DFT results

[MACE-MPA-0 (machine-learned potential)] NiCoSi4 (R-3m): atomic volume = 13.1 A^3/atom
[r2SCAN+SOC] fcc Al: atomic volume = 15.9 A^3/atom; vs experiment: volume 16.60 Å³/atom (diffraction)
[LDA] B2 ScPt: atomic volume = 16.8 A^3/atom; vs experiment: volume 17.45 Å³/atom (diffraction)
[PBEsol] Sn2Si4C3Ge3 (P3m1, no. 156): atomic volume = 17.4 A^3/atom
[MACE-MPA-0 (machine-learned potential)] TaZrSi2 (R-3m, no. 166), (0001) in-plane biaxial strain of -2%: atomic volume = 17.6 A^3/atom
[PBEsol] Sc2Ta2Al3 (P6/mmm, no. 191), (0001) in-plane biaxial strain of -0.5%: atomic volume = 17.7 A^3/atom
[CHGNet 0.3.0+D3(BJ) (machine-learned potential)] TiZrS4 (P-3m1, no. 164): atomic volume = 20.5 A^3/atom
[r2SCAN] cubic Li3Bi (Fm-3m): atomic volume = 18.8 A^3/atom
[r2SCAN] ZrTiO4 (P-4m2), at 5 GPa: atomic volume = 10.3 A^3/atom
[SevenNet-0 (machine-learned potential)] Mg2SbI (P-6m2, no. 187), under 0.5 GPa pressure: atomic volume = 28.2 A^3/atom
[PBE] InGa3P4 (Cm, no. 8): atomic volume = 22.4 A^3/atom
[MACE-MPA-0 (machine-learned potential)] CuCdSn2O6 (R3, no. 146): atomic volume = 12.6 A^3/atom
[PET-OMAD-S (machine-learned potential)] GaAlP2 (P3m1), +2% uniaxial strain along [1-100]: atomic volume = 20.5 A^3/atom
[PBE+D3] CuSe (P4/nmm, no. 129), (001) in-plane biaxial strain of +2.4%: atomic volume = 18.6 A^3/atom; vs experiment: unstrained CuSe (P63/mmc): volume 19.31 Å³/atom (diffraction)
[rev-vdW-DF2] 1T-HfS2 (P-3m1, no. 164): atomic volume = 21.9 A^3/atom
[PET-OMat-S (machine-learned potential)] Al3GaP4 (P-43m, no. 215), +0.75% uniaxial strain parallel to [001]: atomic volume = 20.9 A^3/atom
[r2SCAN+D3(BJ)] ThPt2Ge2 (P4/nmm, no. 129), (001) in-plane biaxial strain of +2%: atomic volume = 19.1 A^3/atom
[Stillinger-Weber (force field)] CdHgSeTe (R3m, no. 160): atomic volume = 30.7 A^3/atom
[PBEsol] Mg2Cu (Fddd, no. 70), +2% uniaxial strain parallel to [010]: atomic volume = 17.8 A^3/atom; vs experiment: unstrained Mg2Cu (Fddd): volume 18.22 Å³/atom (diffraction)
[PBEsol] InNiAu2Sn2 (Immm, no. 71): atomic volume = 19.2 A^3/atom
[PBEsol] FeSi-type RuSi (P213): atomic volume = 12.9 A^3/atom
[PET-OMat-S (machine-learned potential)] Ti2NbAl5 (Pmm2), -2% biaxial strain in the (100) plane: atomic volume = 15.8 A^3/atom
[SevenNet-l3i5 (machine-learned potential)] Mg3Zn4S3Se4 (Imm2), -4.5% biaxial strain in the (001) plane: atomic volume = 22.6 A^3/atom
[PBEsol] Ag2Sb (P4/nmm): atomic volume = 20.2 A^3/atom
[MACE-MPA-0 (machine-learned potential)] NiAu (R-3m, no. 166), (0001) in-plane biaxial strain of -2%: atomic volume = 14.4 A^3/atom
[r2SCAN+rVV10] Sn4SSeTe2 (Pm, no. 6): atomic volume = 29.1 A^3/atom
[PBEsol] hcp Ru (P63/mmc, no. 194), under 2 GPa pressure: atomic volume = 13.2 A^3/atom; vs experiment: Ru (P63/mmc) at ambient pressure: volume 13.55 Å³/atom (diffraction)
[revTPSS] NbN (P63mc, no. 186): atomic volume = 13.3 A^3/atom; vs experiment: NbN (Fm-3m): volume 10.50 Å³/atom (diffraction)
[PBEsol] C5Ge2Si5 (Pmm2, no. 25): atomic volume = 12.2 A^3/atom
[MACE-MPA-0 (machine-learned potential)] 3C-GaP: atomic volume = 20.9 A^3/atom; vs experiment: volume 20.24 Å³/atom (diffraction)
[PBEsol] MoIr3 (Pm-3m, no. 221): atomic volume = 14.3 A^3/atom; vs experiment: MoIr3 (P63/mmc): volume 14.29 Å³/atom (diffraction)
[MACE-MPA-0 (machine-learned potential)] AgCu3In2 (Amm2, no. 38), (001) in-plane biaxial strain of -1.2%: atomic volume = 16.3 A^3/atom